Simulation summary

CdCsLiS2 (P3m1) | MS2 | theoretical direct band gap: 2.051 eV
SrMg2InGe (I4mm) | MS-B86bl | theoretical VBM–CBM gap: 0.00 eV
GaGeRh2 (Fm-3m), on the lattice of Co2GaGe | PBEsol | lowest Γ-point phonon frequency excluding acoustic modes (imaginary reported as negative): 213.2 1/cm
ZrHf3CN3 (Amm2) | PET-OMAD-S (machine-learned potential) | shear modulus (VRH average): 158.6 GPa | VRH Young's modulus: 392.6 GPa | ν (Hill average): 0.238 | polycrystalline longitudinal elastic wave velocity vl: 6.176 km s⁻¹ | transverse wave speed cT in a polycrystalline solid: 3.621 km s⁻¹ | elastic Debye temperature θD: 526.7 K
bismuthinite (Bi2S3) | PET-OMAD-S+D3(BJ) (machine-learned potential) | volume: 22.9 Å3/atom; vs experimental value: volume 24.91 Å³/atom (diffraction)
F6RbTc (Fm-3m), +3% biaxial strain in the (110) plane | HSE12s (remark: doubtful) | theoretical VBM–CBM gap: 2.88 eV
GePb2Sn (R-3m) | vdW-DF-C09 | volume: 35.7 Å3/atom
InN4ScY2 (P4mm) | HSE06 | theoretical VBM–CBM gap: 1.46 eV
CoLa2Si (R3m) | PBEsol | volume: 26.7 Å3/atom
V3B4 (Immm) | LDA | volume: 8.2 Å3/atom; vs experimental value: volume 8.52 Å³/atom (diffraction)
Sr2Mg2Au2SiGe3 (C2) | r2SCAN | electronic density of states near the Fermi level (within about 0.4 eV): 0.226 states/eV per atom | maximum zone-centre vibrational frequency of the computational cell: 345.3 1/cm | E_mix (ref. SrMgAuSi2 and SrMgAuGe2, both I-4m2): -2.181 meV/atom
TaSe2 (P-6m2), -1% biaxial strain in the (0001) plane | r2SCAN | theoretical VBM–CBM gap: 0.00 eV; vs experimental value: unstrained TaSe2 (phase not stated): band gap 0 eV (a metal, no gap)